Simulation summary

Within AM05, Li2BaCdSb2 (C2/m) (remark: doubtful: this method may have relaxed the cell to another structure than the given one) is found to have an energy of formation of -0.65 eV per atom.

Within Stillinger-Weber (force field), zinc(II) selenide (ZnSe) (P4$_{2}$/mnm) is found to have a volume of 25.2 Å³ per atom. Experimentally, ZnSe (F-43m) has a volume of 22.55 Å³/atom (diffraction).

the zirconium tantalum nitride Zr$_{2}$TaN$_{3}$ (C2/m) was studied in HSE06 hybrid DFT, where its calculated band gap equals 0.00 eV.

perovskite potassium tantalum oxide (uniaxially strained by -1% along [111]) was studied in DFT-LDA, where its calculated smallest direct gap equals 2.683 eV. When unstrained KTaO3 (Pm-3m) is measured, the smallest direct gap is 4.35 eV (single crystal, spectroscopic ellipsometry).

Within r²SCAN+D4, Cs$_{2}$I$_{4}$Se (I4/mmm) ((001) biaxial strain, ε = -3%) is found to have an energy relative to the unstrained cell of 4.747 meV/atom and a mean in-plane stress, positive in tension of -0.540 GPa.

L12 Rh$_{3}$Ti (uniaxially strained by -1.5% along [111]) was studied in BLYP, where its density of states within about 0.2 eV of the Fermi level equals 1.006 states/eV per atom, its mean Fermi velocity equals 3.828 10⁵ m/s, its energy relative to the unstrained cell equals 3.627 meV/atom and its uniaxial stress, positive in tension equals -5.231 GPa.

the scandium silver selenide ScAgSe$_{2}$ (P$\bar{3}$m1) (pressure: 3 GPa) was studied in DFT (PBEsol), where its change in volume equals -3.574 %.

Within DFT (PBEsol), paramelaconite (Cu$_{4}$O$_{3}$) is found to have a net moment of 0.13 μB per atom.

tetrachloromethane (CCl$_{4}$) (I$\bar{4}$2m) was studied in DFT-LDA, where its energy of formation equals -0.36 eV per atom.

MgAg$_{2}$Cu intermetallic (I4/mmm) ((110) biaxial strain, ε = +2.4%) was studied in HSE06 hybrid DFT, where its calculated band gap equals 0.00 eV.

TaMo7 (Im-3m) was studied in EAM (force field), where its longitudinal speed of sound in a polycrystal equals 6.078 km/s, its transverse speed of sound in a polycrystal equals 3.227 km/s and its elastic Debye temperature equals 427.4 K.

CO$_{3}$Rb (R$\bar{3}$c) was studied in DFT (PBEsol) (remark: doubtful: the average over energy may be far from the value at the Fermi level itself, and can even change the other way), where its density of states within about 0.2 eV of the Fermi level equals 1.099 states/eV per atom.

Within DFT (PBEsol), Ti$_{4}$AuZn intermetallic (P4/mmm) (with the lattice vectors of Ti$_{4}$NiZn) is found to have a density of states within about 0.2 eV of the Fermi level of 0.647 states/eV per atom, a Drude plasma energy (mean over directions) of 3.379 eV, a Drude plasma energy (in the basal plane) of 3.575 eV, a Drude plasma energy (along c) of 2.948 eV, a resistivity times mean free path, ρλ (mean over directions) of 14.05 10⁻¹⁶ Ω m² and a resistivity times mean free path, ρλ (in the basal plane) of 12.43 10⁻¹⁶ Ω m².

Within DD-r²SCANH+SOC, HgCd3Se4 (P-43m) (on the lattice of HgZn3Se4) is found to have a calculated smallest direct gap of 1.506 eV.

arsenopyrite-type RuSSb was studied in r2SCAN meta-GGA, where its volume equals 18.5 Å³ per atom.

InGaSSe (P3m1) (+0.75% biaxial strain in the (0001) plane) was studied in DFT-LDA, where its calculated band gap equals 0.26 eV.